Calculated properties

tetragonal PbTiO3 in P4mm, +1% uniaxial strain along [100]; mBEEF; strain energy per atom: 0.507 meV per atom; uniaxial stress (tension positive): 1.307 GPa
cubic PdIn<sub>2</sub> intermetallic in Fm-3m, No. 225; DFT-HSE06; volume per atom: 21.9 A^3/atom
tetragonal Y<sub>6</sub>Cd<sub>2</sub>AlIn<sub>3</sub> intermetallic in I4mm, No. 107; DFT-PBEsol (remark: without LO-TO splitting); highest optical phonon frequency at Γ: 229 cm^-1
monoclinic Nb<sub>4</sub>Cu intermetallic in C2/m, No. 12; DFT-PBEsol; electronic density of states near the Fermi level (within about 0.2 eV): 0.976 states/eV per atom; Hill-averaged shear modulus G<sub>H</sub>: 48.11 GPa; polycrystalline Young's modulus (Hill): 132.0 GPa; Poisson's ratio (Hill): 0.372; longitudinal wave velocity of the polycrystalline aggregate: 5.187 km s⁻¹; transverse sound velocity v<sub>t</sub> of the polycrystalline aggregate: 2.341 km s⁻¹
orthorhombic WRh<sub>3</sub>Al<sub>4</sub> intermetallic in Pmmm, No. 47; optB88-vdW; volume per atom: 14.2 A^3/atom
monoclinic BaBiO3 in C2/m, +2% biaxial strain in the (001) plane; DFT-PBEsol (remark: without LO-TO splitting); highest optical phonon frequency at Γ: 457 cm^-1; vs measured: unstrained BaBiO3 (monoclinic distorted perovskite, C2/m): highest zone-centre phonon 570 cm⁻¹ (Raman scattering)
FeB-type TiSi in Pnma, No. 62, biaxial ε<sub>∥</sub> = +1%, (001) plane; PBEsol+DMFT; largest local d moment surviving at long times in the paramagnet: 0.070 μ_B; highest instantaneous on-site magnetic moment of the d electrons: 1.639 μ_B; quasiparticle mass enhancement: 1.139
trigonal CaCu<sub>2</sub>Se<sub>2</sub> (calcium copper selenide) in P-3m1, No. 164; DFT-PBEsol; calculated minimum vertical band gap: 0.682 eV
perovskite KZnF<sub>3</sub>, under 20 GPa pressure; DFT-HSE06; volume per atom: 11.4 A^3/atom; vs measured: KZnF3 (Pm-3m) at ambient pressure: volume 13.29 Å³/atom (diffraction)
orthorhombic ZrTi<sub>2</sub>Si<sub>6</sub> (zirconium titanium silicide) in C222, No. 21; DFT-HSE06; calculated band gap: 0.00 eV
orthorhombic NaIn<sub>2</sub>Br<sub>3</sub> (sodium indium bromide) in Immm, No. 71; BLYP; ΔE<sub>f</sub>: -1.15 eV per atom
orthorhombic CdPbGeO<sub>4</sub> in Pmc2<sub>1</sub>, No. 26; mBEEF (remark: doubtful: the cell isn't fully relaxed); electronic density of states near the Fermi level (within about 0.4 eV): 0.118 states/eV per atom